Formula & Symmetry & Case & Method & Remark & Result & measured \\
\hline
θ-alumina (100) & - & thickness t = 17.4 Å & HSE06+D3(BJ) & - & calculated minimum direct band gap 6.152 eV & bulk Al2O3 (α, R-3c): band gap = 8.8 eV (direct) \\
willemite-II Si3N4 & I-43d & neutral Si vacancy, 28-atom cell & PBE & - & total magnetization of the cell 4 Bohr magnetons; maximum atom-resolved spin moment 0.742 Bohr magnetons & - \\
Ta5NbC6 & Pmmm & - & rSCAN & doubtful & N(E) within ~0.4 eV of EF 0.311 states/eV per atom & - \\
ZrCuSiAs & P4/nmm & neutral Cu vacancy, 32-atom cell, from the pure elements & PBEsol & - & ΔEf 0.1 eV & - \\
ordered Mg0.6Zn0.4O (100) & C2/m & thickness t = 8.7 Å & PBE & doubtful: it includes the strain energy of another functional's geometry & surface energy per unit area 2.5 J/m^2 & - \\
In8Ga4PNSb10 & P3m1 & - & PBEsol & doubtful: the cell and its end members may not have kept one structure & ΔE_mix vs. P3m1 In4Ga2PSb5 and P3m1 In4Ga2NSb5 1.707 meV per atom & - \\
niobium phosphide (11-20) & P-6m2 & thickness t = 6.6 Å & MS2 & doubtful: it includes the strain energy of another functional's geometry & surface energy per unit area 2.5 J/m^2 & - \\
AlIn5P2As3Sb & Cm & - & PET-MAD-S 1.6 (machine-learned potential) & - & VRH shear modulus G 27.96 GPa; Young's modulus (Voigt–Reuss–Hill average) 72.18 GPa; Γ-point frequency of the computational cell's topmost phonon branch 357.9 cm-1; ΔE_mix vs. Cm In6P2As3Sb and Cm Al6P2As3Sb 13.43 meV per atom; Poisson's ratio νH in the Hill approximation 0.291; hardness (Vickers, empirical estimate) 4.222 GPa & - \\
boron nitride & - & substitutional Sn impurity at the B site in a sheet, in-plane εxx = εyy = +1.6%, 1/16 substitution & HSE06@PBE & - & calculated largest energy gap near the Fermi level 3.698 eV; calculated E_LUMO − E_HOMO 1.502 eV; total magnetization of the cell 1 Bohr magnetons; maximum atom-resolved spin moment 0.192 Bohr magnetons & - \\
As4P & Cm & neutral P-on-As antisite defect (site 8 of 8), 30-atom supercell, P-rich conditions & optB86b-vdW & doubtful: it includes the strain energy of another functional's geometry & ΔEf 0.1 eV & - \\
cadmium chloride & R-3m & two-dimensional crystal, 3L & PET-OMAD-S+D3(BJ) (machine-learned potential) & - & cleavage energy 0.3 J/m^2 & - \\
Sc6MgCdC2 & Fm-3m & substitutional In impurity at the Mg site, site fraction 1/4 & PBEsol & - & cell length a 9.073 angstrom; ⟨dNN⟩ (dopant site, 12-fold coordination) 3.164 angstrom; change in average atomic volume -0.578 % & - \\
ordered In0.5Al0.5Sb (11-20) & P3m1 & thickness t = 6.7 Å & HSE06@PBE & - & calculated minimum direct band gap 1.475 eV & - \\
stannite copper cadmium tin selenide & - & neutral Sn-site vacancy, simulation box of 32 atoms & PBE & doubtful & total magnetization of the cell 0.000 Bohr magnetons & - \\
ordered ZnSe0.25S0.75 & P-43m & - & SCAN & - & mean atomic volume 20 Å³/atom & - \\
Cd6SeS2Te3 & P31m & - & PET-OMat-S (machine-learned potential) & - & formation enthalpy -0.5 eV atom⁻¹ & - \\
fct iron platinum & - & - & PBEsol & - & N(E) within ~0.2 eV of EF 0.639 states/eV per atom; avg. Fermi velocity vF 5.072 10⁵ m/s; spin polarization around the Fermi energy -35.73 %; maximum atom-resolved spin moment 2.834 Bohr magnetons & ordered moment = 2.8 μB (for Fe, by neutron diffraction, on a bulk sample) \\
pyrite-type palladium diselenide (010) & - & thickness t = 12.7 Å & PBE & doubtful: it includes the strain energy of another functional's geometry & surface energy per unit area 0.1 J/m^2 & - \\
MgCdHg2Se4 & Pmm2 & substitutional Bi impurity at the Se site (next to 2 Cd and 2 Hg), site fraction 1/16 & LAK & - & calculated largest energy gap near the Fermi level 0.356 eV; calculated E_LUMO − E_HOMO 0.000 eV & - \\
HfZr4N5 & Immm & (010) surface, 6.8 Å film & PET-OMAD-S (machine-learned potential) & - & surface energy per unit area 1.4 J/m^2 & - \\
ordered Ge0.75Si0.25 & R3m & neutral Ge-on-Si antisite defect, 28-atom supercell, Ge-rich conditions & LDA & doubtful: it includes the strain energy of another functional's geometry & ΔEf 0.0 eV & - \\
cerium monosulfide & Fm-3m & - & PBEsol & - & mean atomic volume 22 Å³/atom & volume = 24.11 Å³/atom (diffraction) \\
Co3Ge2 & P-6m2 & - & r2SCAN+rVV10 & - & magnetization M 0.5 Bohr magnetons per atom & - \\
TaMoSe4 & Cm & two-dimensional crystal, 1 ML & r2SCAN+rVV10 & - & work function φ 5.6 eV & - \\
molybdenum monoboride (110) & I41/amd & thickness t = 6.6 Å & PBE & - & surface energy per unit area 2.6 J/m^2 & - \\
ferric oxide & R-3c & - & SCAN & doubtful: it includes the strain energy of another functional's geometry & formation enthalpy -1.3 eV atom⁻¹ & Fe2O3 (haematite, R-3c): formation enthalpy = -824.2 kJ/mol (298.15 K) \\
Cr3GeN (100) & P-421m & thickness t = 10.6 Å & PBEsol & doubtful & work function φ 3.8 eV & - \\
body-centered cubic niobium & - & - & PBEsol & - & mean atomic volume 18 Å³/atom & volume = 17.98 Å³/atom (diffraction) \\
C15 CaNi2 & Fd-3m & neutral Ni vacancy, 24-atom cell & PBEsol & - & average outward displacement of the defect's nearest neighbors 0.084 angstrom; max. displacement of host atoms 0.114 angstrom & - \\
Li6AsPO8 & Pm & - & PBEsol & - & average distance between P and its 4 nearest neighbours 1.556 angstrom & - \\
Ni3In2S2 & R-3m & neutral In-site vacancy (6-fold site), simulation box of 28 atoms & PBE & - & average outward displacement of the defect's nearest neighbors 0.126 angstrom; max. displacement of host atoms 0.138 angstrom & - \\
Ni2Cu3 & C2/m & - & PBEsol & - & formation enthalpy 0.0 eV atom⁻¹ & - \\